First-principles data

formula & symmetry & system & functional & remark & formation energy from the elements [eV per atom] & measured \\
\hline
Ta$_2$WRu & P4/mmm & - & DFT-PBEsol & - & -0.27 & - \\
Cu3NbS4 & I-42m & - & DFT (r2SCAN) & - & -0.68 & - \\
SiSn & P-6m2 & - & DFT (r2SCAN) & - & 0.13 & - \\
TiNi$_2$Pt & Fm$\bar{3}$m & - & DFT (r2SCAN) & - & -0.47 & - \\
Pb$_2$CdTe$_3$ & P$\bar{3}$m1 & - & DFT-PBEsol & - & -0.33 & - \\
HfZrC2 & P-6m2 & - & MACE-MPA-0 (machine-learned potential) & - & -0.63 & - \\
Cs$_3$KF$_4$ & Pm$\bar{3}$m & - & DFT-PBE & - & -2.63 & - \\
Sc$_2$GaC$_2$ & I4/mmm & - & r²SCAN+rVV10 & - & -0.55 & - \\
Ga$_3$NP$_2$ & P3m1 & - & SevenNet-0 (machine-learned potential) & - & -0.22 & - \\
β-NaN$_3$ & - & - & PET-OMAD-S (machine-learned potential) & - & -0.20 & formation enthalpy 22 kJ/mol (298 K) \\
NbMo$_2$ & I4/mmm & - & DFT-PBEsol & - & -0.11 & - \\
zircon-type LuPO$_4$ & I4$_1$/amd & - & DFT-PBEsol & - & -3.10 & formation enthalpy -1956 kJ/mol (powder, 298.15 K, oxide-melt solution calorimetry) \\
Ga$_3$AlP$_4$ & P$\bar{4}$m2 & - & DFT (r2SCAN) & - & -0.58 & - \\
HgZnSe2 & P3m1 & - & PET-OMAD-S (machine-learned potential) & - & -0.41 & - \\
HfZn$_3$ & Fm$\bar{3}$m & - & PET-OMat-S (machine-learned potential) & - & -0.07 & - \\
FeSeS & P2$_1$2$_1$2 & 2 + 2 superlattice & PET-OMat-S (machine-learned potential) & - & -0.40 & - \\
CsCl-type RuSi & Pm-3m & - & DFT (r2SCAN) & - & -0.65 & RuSi (phase not stated): formation enthalpy -67 kJ/mol (298 K) \\
MgAuSn & P63mc & - & SevenNet-0 (machine-learned potential) & - & -0.39 & - \\
MgHgS$_2$ & P$\bar{4}$m2 & - & DFT (LDA) & - & -0.85 & - \\
InCuS2 & P3m1 & - & DFT (LDA) & - & -0.52 & InCuS2 (I-42d): formation enthalpy -222 kJ/mol, or -0.574 eV per atom (give or take 0.034, from 902 to 1,110 K, by Knudsen-cell mass spectrometry) \\
rock-salt SrS & Fm-3m & - & DFT (r2SCAN) & - & -2.47 & formation enthalpy -472.4 kJ/mol (298 K) \\
GaAl$_2$P$_2$Sb & P3m1 & - & MS2 & doubtful: it includes the strain energy of another functional's geometry & -0.47 & - \\
cubic perovskite CsCaBr$_3$ & Pm$\bar{3}$m & - & PBE+D3(BJ) & - & -2.23 & - \\
Sc2GaN3 & I4/mmm & - & DFT-PBE & doubtful: it includes the strain energy of another functional's geometry & -1.22 & - \\
HfVCSi & P4/mmm & - & DFT-PBE & - & 0.17 & - \\
K$_3$AgCl$_4$ & Pm$\bar{3}$m & - & DFT-PBEsol & - & -1.53 & - \\
Na2BeO2 & I4/mmm & - & DFT-PBE & doubtful: it includes the strain energy of another functional's geometry & -1.80 & - \\
BeZnSeTe & P3m1 & - & DFT-PBEsol & - & -0.52 & - \\
TiNb$_3$ & P4/mmm & - & PET-MAD-S 1.6 (machine-learned potential) & - & 0.03 & - \\
CaAl2Si2-type BaCd2As2 & P-3m1 & - & PET-MAD-S 1.6 (machine-learned potential) & - & -0.82 & - \\
rock-salt NbC & Fm$\bar{3}$m & - & DFT-PBEsol & - & -0.63 & formation enthalpy -140.6 kJ/mol, or -0.7286 eV/atom (fcc, 298 K) \\
YPtSb & F$\bar{4}$3m & - & DFT-PBEsol & - & -1.24 & - \\